Calculated properties

Ga2S2SeTeZn (P1, no. 1) (+1.6% strain applied along the [001] axis) was studied in PET-MAD-S 1.6 (machine-learned potential), where its atomic volume equals 24.4 A^3/atom. Within PBEsol, C4Cr4Sc (I4/m, no. 87) is found to have an atomic volume of 9.9 A^3/atom. Within PBEsol, AgHfPd6 (Cmmm, no. 65) (Cmmm configuration) (remark: doubtful: it relaxed to a cell whose proportions differ from the given one's by over 8%) is found to have an atomic volume of 15.3 A^3/atom. Within optB88-vdW, Cs3F6Rh (Fm-3m, no. 225) is found to have an atomic volume of 21.4 A^3/atom. Within PBEsol, WMoIrCu (Pmm2) (+1% uniaxial strain along [010]) is found to have an atomic volume of 14.2 A^3/atom. Within HSE06, CsN2Sb (Fd-3m, no. 227) (at a pressure of 1 GPa) is found to have an atomic volume of 21.6 A^3/atom. Within r2SCAN, Pb2Ga2O5 (Immm) is found to have an atomic volume of 21.5 A^3/atom. AlCo2GaTa8 (P422, no. 89) (-3% (001) biaxial strain) was studied in HSE06, where its atomic volume equals 15.6 A^3/atom. tungsten bronze K2LaNb5O15 (-2.4% (001) biaxial strain) was studied in CHGNet 0.3.0+D3(BJ) (machine-learned potential), where its atomic volume equals 13.4 A^3/atom. CuLaSi (P4/nmm, no. 129) was studied in r2SCAN, where its atomic volume equals 21.0 A^3/atom. As measured, CuLaSi (P63/mmc) has a volume of 21.41 Å³/atom (diffraction). InY4Zn3 (R-3m, no. 166) (+1% (11-20) biaxial strain) was studied in SevenNet-l3i5 (machine-learned potential), where its atomic volume equals 24.3 A^3/atom. Within r2SCAN, Ir3Te4 (R-3m) (-0.8% biaxial strain in the (11-20) plane) is found to have an atomic volume of 23.6 A^3/atom. Within HSE06, GeLi4S6Si (Cm, no. 8) (-1.5% (001) biaxial strain) is found to have an atomic volume of 19.2 A^3/atom. Mo6W (C2/m, no. 12) was studied in EAM (force field), where its atomic volume equals 15.7 A^3/atom. AgAl5CuRh (P3m1, no. 156) was studied in PBEsol, where its atomic volume equals 15.4 A^3/atom. La3Pd4Si4 (Immm) was studied in PET-OMAD-S (machine-learned potential), where its atomic volume equals 19.7 A^3/atom. Within r2SCAN, Ge2Ni2PtRu (P4mm, no. 99) is found to have an atomic volume of 13.3 A^3/atom. MgSe4Y2 (Aem2, no. 39) was studied in r2SCAN, where its atomic volume equals 33.1 A^3/atom. Ni2RhW (I4/mmm, no. 139) was studied in PBEsol, where its atomic volume equals 12.4 A^3/atom. Within EAM (force field), CoPt6Ni5 (Cmmm) is found to have an atomic volume of 12.7 A^3/atom. Within PBEsol, indium(III) antimonide (Pmna, no. 53) (-1.5% strain applied along the [001] axis) is found to have an atomic volume of 27.1 A^3/atom. When unstrained InSb (F-43m) is measured, the volume is 34.12 Å³/atom (diffraction). AuCoS2 (P2/c) was studied in HSE06, where its atomic volume equals 16.6 A^3/atom. Within HSE06, Ag2F5OSb (Imm2, no. 44) (remark: doubtful: two programs disagree under PBEsol) is found to have an atomic volume of 19.8 A^3/atom. AsB3P2 (Pmm2, no. 25) was studied in PET-OMat-S (machine-learned potential), where its atomic volume equals 12.5 A^3/atom.